With DFT-PBE, we obtain for the (110) surface of TiVSi4 in F222 (8.1 Å film) a mean nearest-neighbour distance of 2.475 Å, a film thickness measured between the outermost atomic centers of 7.122 Å and a minimum distance between any two atoms of 2.423 Å.
With PBE+D3(BJ), we obtain for orthorhombic SrCuO₂(001) (7.8 Å thick) an ionization energy of 3.94 eV.
With DFT (r2SCAN), we obtain for a Cd atom occupying a Zn lattice site (Cd_Zn) in ZnSiO₃ in R32 (1 in every 8 substituted) (remark: doubtful: it includes the strain energy of another functional's geometry) a substitutional energy of 1.68 eV.
With PBEsol+D3, we obtain for a neutral Ga vacancy in GaAl2BN4 in Aem2 (32-atom cell) a computed maximum gap around the Fermi energy of 1.855 eV and a computed gap between the highest occupied and lowest unoccupied levels of 0.273 eV.
With HSEsol, we obtain for ordered In₀.₅Ga₀.₅N in P3m1 a computed energy gap of 1.37 eV. In experiments on In0.5Ga0.5N (alloy, wurtzite, P63mc), the band gap is 1.75 eV (film, 295 K, optical absorption).
Calculations on BaMgBO3F in P-6 with DFT-PBE yield a lattice parameter along the a axis of 5.205 Å, a cell parameter along the c axis of 4.141 Å, a volumetric mass density of 4.093 g/cm3, a mean nearest-neighbour distance of 1.774 Å and an average distance d_avg from Mg to the 5 nearest atoms of 2.028 Å.
With DFT-PBEsol, we obtain for TiTaSi₄(100) in C2/m (20.4 Å thick) an electronic DOS in a window of about ±0.2 eV centered on the Fermi energy of 0.532 states/eV per atom.
Calculations on an In atom occupying a Sn lattice site (In_Sn) (next to 6 S) in ZrSnS₂Se₂ in P3m1 (1 in every 6 substituted) with LAK yield a computed maximum gap around the Fermi energy of 0.749 eV and a computed gap between the highest occupied and lowest unoccupied levels of 0.000 eV.
With DFT-PBEsol, we obtain for Mg₂ZnSi₂GeP₆ in Cm (remark: doubtful: the average over energy may be far from the value at the Fermi level itself, and can even change the other way) an electronic DOS in a window of about ±0.4 eV centered on the Fermi energy of 0.247 states/eV per atom.
Calculations on a neutral Sn monovacancy (V_Sn) (next to 4 Au and 2 Cu) in Au₅CuSn₆ in C2/m (36-atom cell, chemical potentials of the pure elements) with MACE-MPA-0 (machine-learned potential) yield an energy of formation of 1.15 eV.
Calculations on cubic diamond (C) with WC yield a highest Γ-point phonon frequency of the simulation cell of 1321 1/cm.
Calculations on GaB₅Sb₅As in Cm with MACE-MPA-0 (machine-learned potential) yield an enthalpy of formation of 0.32 eV atom⁻¹.
Calculations on MnFeRh₂ in Fm3̄m with MS2 yield an electronic DOS in a window of about ±0.4 eV centered on the Fermi energy of 0.578 states/eV per atom, a spin polarization near the Fermi level of 24.97 % and a max. atomic spin moment ms of 3.643 Bohr magnetons.
With DFT (LDA), we obtain for NaHg(001) in Cmcm (10.7 Å thick) (remark: doubtful: it includes the strain energy of another functional's geometry) a specific surface energy of 0.38 J m-2.
Calculations on Cd₂Zn₃S₃Te₂ in R3m with DFT-PBE yield an incompressibility of 49 GPa.
With DFT-PBEsol, we obtain for the (110) surface of MgCd in Pmma (5.5 Å film) (remark: doubtful: it includes the strain energy of another functional's geometry) a specific surface energy of 0.62 J m-2.
Calculations on the (001) face of reidite (ZrSiO₄) (5.2 Å thick) with DFT-PBEsol yield an ionization energy of 7.40 eV.
With r2SCAN+D3(BJ)-ATM, we obtain for AlGaB₁₀N₁₀As₂ in P1 (remark: doubtful: the cells may differ in a second way, such as a distortion that only some of them made, so their differences needn't come from the stated change) an excess enthalpy over a mechanical mixture of Cm AlB₅N₅As and Cm GaB₅N₅As of -6.472 meV atom⁻¹.
With PBE+D3(BJ), we obtain for a neutral S monovacancy (V_S) (next to 2 Mo and 1 Nb) in NbWMo₂S₈ in Pmm2 (24-atom cell, chemical potentials of the pure elements) an energy of formation of 3.10 eV.
Calculations on ordered W₀.₂Mo₀.₈C in Amm2 with DFT-PBEsol yield an electronic DOS in a window of about ±0.4 eV centered on the Fermi energy of 0.208 states/eV per atom.
With DFT (LDA), we obtain for ordered GaP₀.₅As₀.₅ in Cm a computed maximum gap around the Fermi energy of 1.018 eV and a computed gap between the highest occupied and lowest unoccupied levels of 1.018 eV. Experiment gives GaP0.5As0.5 (alloy, F-43m) a band gap of 2.05 eV.
Calculations on CdInGaSe₄ in I4̄ with DFT-PBE yield an incompressibility of 28 GPa.
With DFT (r2SCAN), we obtain for the (111) surface of Cu2O in Pn-3m (4.9 Å film) an ionization energy of 5.27 eV. Experiment gives it an ionisation energy of 5.78 eV ((111) face, 90 K, 6 eV laser photoemission).
With DFT (r2SCAN), we obtain for a sheet of MgAl2H8 in P-3m1 (2 layers) an ionization energy of 8.13 eV.
Calculations on TiPtSe₄ in P3̄m1 with rev-vdW-DF2 yield an electronic DOS in a window of about ±0.4 eV centered on the Fermi energy of 0.322 states/eV per atom.
With PET-OMat-S (machine-learned potential), we obtain for Fe₃Ni in Fm3̄m a volume per atom of 11.5 Å^3/atom.
Calculations on the (010) surface of InAl2AsBi2 in Cm (6.7 Å film) with DFT (r2SCAN) yield an ionization energy of 4.72 eV.
Calculations on ordered TaAs₀.₅P₀.₅(010) in Imm2 (6.8 Å thick) with PET-OMAD-S (machine-learned potential) yield a specific surface energy of 2.62 J m-2.
With DFT (LDA), we obtain for a Sb atom occupying a Sn lattice site (Sb_Sn) in ordered Sn₀.₂₅Si₀.₂₅Ge₀.₅ in P3m1 (1 in every 9 substituted) an electronic DOS in a window of about ±0.4 eV centered on the Fermi energy of 0.136 states/eV per atom.
With DFT-PBEsol, we obtain for a P atom occupying a Ge lattice site (P_Ge) (site 1 of 3) in ordered Sn₀.₅Ge₀.₅ in P3m1 (1 in every 12 substituted) an electronic DOS in a window of about ±0.4 eV centered on the Fermi energy of 0.206 states/eV per atom.
Calculations on zinc-blende CdSe in F4̄3m with DFT-PBEsol yield a lattice parameter along the a axis of 6.090 Å, a volumetric mass density of 5.628 g/cm3, a mean nearest-neighbour distance of 2.637 Å and an average distance d_avg from Se to the 4 nearest atoms of 2.637 Å. When it is measured, a = 6.05 Å (cubic, 300 K) and the density is 5.674 g/cm³ (sphalerite).
With HSE03, we obtain for a sheet of MoSn2S6 in C2/m (2 layers) a max. atomic spin moment ms of 0.000 Bohr magnetons.